- Y2ScO3Br3 [C2/m]: r²SCAN mean atomic volume 20.5 Å³/atom
- wurtzite BP: r²SCAN mass density 2.97 g cm⁻³, crystal binding energy relative to isolated atoms 5.26 eV per atom; vs experiment: BP (F-43m): cohesive energy 5.14 eV per atom (with the zero-point energy taken out); BP (sphalerite, F-43m): density 2.89 g/cm³ (300 K, pycnometry)
- zinc-doped GaAs with a dopant concentration of 10^20.55 cm⁻³, annealed at 550 °C after growth at 950 °C, an anion share of 0.75 and a hydrogen partial pressure of 10^−1 bar: VASP (PBEsol with hybrid band edges) (remark: in holes, at the solubility limit) log10 of the doping limit in cm⁻³ 20.27
- rutile GeO2 [P42/mnm]: HSE06 computed direct gap E_g^dir 3.81 eV, computed band-gap energy (incl. SOC) 3.82 eV; vs experiment: band gap 4.68 eV (rutile)